When unstrained CaCrO4 (I41/amd) is measured, the volume is 13.89 Å³/atom (diffraction). When chromatite (calcium chromate(VI)) (ε_biax = +1.5% in the (001) plane) is calculated with PET-OMat-S (machine-learned potential), the atomic volume is 14.5 Å3/atom.
Experiment gives unstrained Sb (R-3m) a volume of 29.99 Å³/atom (78 K, diffraction). We ran MACE-MPA-0 (machine-learned potential) on rhombohedral elemental antimony (ε_biax = -1% in the (0001) plane) and found that its atomic volume is 32.2 Å3/atom.
We ran rev-vdW-DF2 on Ge2 Sc2 Te5 (space group P-3m1) and found that its atomic volume is 28.5 Å3/atom.
We ran MACE-MPA-0 (machine-learned potential) on ilmenite-type MgSnO3 (space group R-3) and found that its atomic volume is 11.7 Å3/atom.
We ran r²SCAN on Si3 Ti1 V4 (space group I4/mcm) (ε_biax = +1.5% in the (001) plane) and found that its atomic volume is 13.5 Å3/atom.
When Mo4 S1 Se6 Te1 (space group Pm) (+4.5% [010] uniaxial strain) is calculated with GFN1-xTB (tight binding) (remark: doubtful: it relaxed to a cell whose proportions differ from the given one's by over 8%), the atomic volume is 20.4 Å3/atom.
We ran LDA on As2 In3 P1 (space group P3m1) (+2% [0001] uniaxial strain) and found that its atomic volume is 27.0 Å3/atom.
When CrTi2VC4 (space group C2/m) (-0.8% biaxial strain in the (100) plane) is calculated with GFN1-xTB (tight binding), the atomic volume is 8.5 Å3/atom.
When ordered InSe0.5S0.5 (space group Pmn21) (under an applied pressure of 6 GPa) is calculated with PBE, the atomic volume is 22.5 Å3/atom.
We ran PBE on Hf1 O8 Si2 Sn1 (space group I-4m2) (ε_biax = +1% in the (110) plane) and found that its atomic volume is 11.2 Å3/atom.
When Cd1 S6 Zn5 (space group P3m1) (under an applied pressure of 1.5 GPa) is calculated with PBEsol, the atomic volume is 19.7 Å3/atom.
Measurements on unstrained Mn5 Si3 (P63/mcm) find a volume of 12.44 Å³/atom (diffraction). We ran MACE-MPA-0 (machine-learned potential) on Mn5 Si3 (space group P63/mcm) (+2% [11-20] uniaxial strain) and found that its atomic volume is 11.9 Å3/atom.